Ga3Bi (P4mm, #99)
functional: PBEsol
lattice constant a: 4.016 Å
lattice constant c: 5.421 Å

Ti2InS (R3m), B substituting for S, 1 in 7
functional: r2SCAN
lattice constant a: 3.327 Å
lattice constant c: 21.81 Å
mean distance from the doped site to its 6 nearest neighbours: 2.201 Å
change in volume per atom: -1.499 %

Hf2V2C3N (Pmmm, #47)
functional: r2SCAN
lattice constant a: 3.110 Å
lattice constant b: 4.416 Å
lattice constant c: 6.217 Å

MnAu4Ag (P4/mmm), Ni substituting for Mn, 1 in 4
functional: r2SCAN
remark: not the ground state
lattice constant a: 3.381 Å
lattice constant c: 8.947 Å
mean distance from the doped site to its 10 nearest neighbours: 2.781 Å
change in volume per atom: -1.288 %

Pt2CuS4 (P-1, #2), tellurium incorporated on the sulfur sublattice (next to 2 Cu and 2 Pt), 1/24 substitution
functional: r2SCAN
lattice constant a: 6.253 Å
lattice constant b: 6.437 Å
lattice constant c: 6.977 Å
mean distance from the doped site to its 4 nearest neighbours: 2.594 Å
change in volume per atom: 1.721 %

Hf3GeCN (P-3m1, #164), oxygen incorporated on the nitrogen sublattice, 12.5% O-doped
functional: r2SCAN
lattice constant a: 3.249 Å
lattice constant c: 18.80 Å
mean distance from the doped site to its 6 nearest neighbours: 2.335 Å
change in volume per atom: 0.091 %

Zr5BSn3 (P63/mcm, #193), bismuth incorporated on the tin sublattice, 1/12 substitution
functional: r2SCAN
lattice constant a: 8.558 Å
lattice constant c: 5.834 Å
mean distance from the doped site to its 13 nearest neighbours: 3.236 Å
change in volume per atom: 0.278 %

MgPtPdAu (Pmmm, #47)
functional: r2SCAN
lattice constant a: 3.904 Å
lattice constant b: 4.008 Å
lattice constant c: 4.035 Å

TiIrAl3 (Pm-3m, #221)
functional: r2SCAN
lattice constant a: 6.128 Å

Sr2Mg2Sb3 (P-1, #2)
functional: r2SCAN
lattice constant a: 4.735 Å
lattice constant b: 9.061 Å
lattice constant c: 10.97 Å

TiPt8 (I4/mmm, #139), gold incorporated on the platinum sublattice (next to 11 Pt and 1 Ti), 12.5% Au-doped
functional: r2SCAN
lattice constant a: 8.397 Å
lattice constant c: 3.934 Å
mean distance from the doped site to its 12 nearest neighbours: 2.823 Å
change in volume per atom: 1.675 %

Ag3Cu7 (R-3m), Mg substituting for Ag (next to 9 Ag and 3 Cu), 16.7% Mg
functional: r2SCAN
lattice constant a: 2.705 Å
lattice constant c: 63.58 Å
mean distance from the doped site to its 12 nearest neighbours: 2.753 Å
change in volume per atom: 0.295 %

Zr6IrSn2 (P-62m, #189), indium incorporated on the tin sublattice, 1/6 substitution
functional: r2SCAN
lattice constant a: 8.056 Å
lattice constant c: 3.530 Å
mean distance from the doped site to its 9 nearest neighbours: 3.069 Å
change in volume per atom: 0.125 %

Pd6Ag2B (Fm-3m, #225)
functional: r2SCAN
lattice constant a: 8.096 Å
density: 10.83 g/cm³
mean distance to the nearest neighbour: 2.242 Å
shortest distance between two atoms: 2.065 Å

Na2CdGeSe4 (I-4)
functional: PBEsol
lattice constant a: 6.748 Å
lattice constant c: 9.862 Å

In3Te4 (R-3m), Br substituting for Te (3-fold site), 1 in 16
functional: r2SCAN+D3(BJ)
lattice constant a: 4.283 Å
lattice constant c: 40.80 Å
mean distance from the doped site to its 3 nearest neighbours: 2.924 Å
change in volume per atom: -0.212 %

MgHfNiZn (F-43m)
functional: r2SCAN
lattice constant a: 6.310 Å
density: 8.640 g/cm³
mean distance to the nearest neighbour: 2.732 Å
shortest distance between two atoms: 2.732 Å

Mg2Cd2STe3 (Pm, #6)
functional: PBEsol
lattice constant a: 7.659 Å
lattice constant b: 4.434 Å
lattice constant c: 7.709 Å

perovskite ZnGeO3 (Pnma, #62), phosphorus incorporated on the oxygen sublattice (4-fold site), 1/24 substitution
functional: HSE06
lattice constant a: 5.130 Å
lattice constant b: 7.492 Å
lattice constant c: 5.029 Å
mean distance from the doped site to its 4 nearest neighbours: 2.282 Å
change in volume per atom: 4.537 %

Na2ZnGe2Se6 (Fmmm), P substituting for Se (2-fold site), 1 in 24
functional: HSE06
lattice constant a: 11.21 Å
lattice constant b: 11.20 Å
lattice constant c: 18.94 Å
mean distance from the doped site to its 2 nearest neighbours: 2.338 Å
change in volume per atom: -0.047 %

CdHgZn2Te4 (Pm, #6)
functional: PBEsol
lattice constant a: 7.326 Å
lattice constant b: 4.431 Å
lattice constant c: 7.661 Å
density: 6.371 g/cm³
mean distance to the nearest neighbour: 2.681 Å
β of the conventional cell: 90.00 °

FePt5 (P-62m, #189)
functional: r2SCAN
lattice constant a: 4.788 Å
lattice constant c: 4.524 Å
density: 19.06 g/cm³
mean distance to the nearest neighbour: 2.761 Å
shortest distance between two atoms: 2.758 Å

Mn2CoSn (F-43m, #216)
functional: PBEsol
remark: doubtful
lattice constant a: 5.917 Å
lab value: a = 6.059 Å (polycrystal, powder XRD)

MnN4H8Cl2 (C2/m, #12)
functional: HSE06
lattice constant a: 9.103 Å
lattice constant b: 8.293 Å
lattice constant c: 4.307 Å